- cubic MgZrF6: HSE06 heat of formation -3.88 eV per atom
- Ta-Co-Ru-Os compound Ta4CoRu2Os (space group I4/mmm, no. 139): r²SCAN heat of formation -0.31 eV per atom
- Ag2CoF6 (silver cobalt fluoride) (space group Pc, no. 7): r²SCAN heat of formation -1.66 eV per atom
- Rh-Pd-Au-In compound Rh2Pd2AuIn6 (space group P4/mmm, no. 123): PBE heat of formation -0.34 eV per atom
- Fe-Pd-Pt compound Fe2Pd3Pt3 (space group Pmmm, no. 47): r²SCAN heat of formation -0.23 eV per atom
- Bi2 O2 Pd1 S2 (space group Immm, no. 71): HSE06 heat of formation -0.77 eV per atom
- B1 Cs1 O2 (space group Fd-3m, no. 227): HSE06 heat of formation -1.73 eV per atom [observed: B1 Cs1 O2 (R-3c): formation enthalpy -972 kJ/mol (298 K)]
- KTaV2O8 (space group P-3m1): r²SCAN heat of formation -2.72 eV per atom
- Cs-Li-Bi compound Cs2LiBi (space group Cmcm, no. 63): HSEsol heat of formation -0.51 eV per atom
- C1 O2 Th2 (space group P-3m1, no. 164): r²SCAN heat of formation -2.64 eV per atom
- Magnéli phase V5O9 (space group P-1, no. 2): r2SCAN+U heat of formation -2.49 eV per atom [observed: formation enthalpy -3393 kJ/mol (powder, 298.15 K, combustion calorimetry)]
- Ba3WO6 (barium tungsten oxide) (space group R-3c, no. 167): r²SCAN heat of formation -2.90 eV per atom
- MnNbWO6 (manganese niobium tungsten oxide) (space group P42nm, no. 102): PBE heat of formation -2.13 eV per atom
- Cu2 N5 P1 Si2 (space group Cmc21, no. 36): r²SCAN heat of formation -0.61 eV per atom
- Ca3FeSnO6 (calcium iron tin oxide) (space group R-3c, no. 167): r2SCAN+U heat of formation -2.56 eV per atom
- Pd2 Sb1 Te1 (space group P-6m2, no. 187): r²SCAN heat of formation -0.40 eV per atom
- TbNiH3 (terbium nickel hydride) (space group Cmcm, no. 63): PBE heat of formation -0.49 eV per atom
- Gd2CI (space group R-3m): r²SCAN heat of formation -0.89 eV per atom
- K2FeCl6 (potassium iron chloride) (space group Fm-3m, no. 225): r2SCAN+U+rVV10 heat of formation -1.47 eV per atom
- Cr1 H2 I1 O6 (space group P1, no. 1): r²SCAN heat of formation -0.94 eV per atom
- Ba2CrOsO6 (barium chromium osmium oxide) (space group P-6m2, no. 187): HSE06 heat of formation -2.21 eV per atom
- BaFeO4 (barium iron oxide) (space group Pnma, no. 62): r²SCAN heat of formation -1.90 eV per atom
- NaCo4O5 (sodium cobalt oxide) (space group Pm, no. 6): r2SCAN+U heat of formation -1.32 eV per atom
- Ba-Cu compound BaCu2 (space group P6/mmm, no. 191): r²SCAN heat of formation 0.01 eV per atom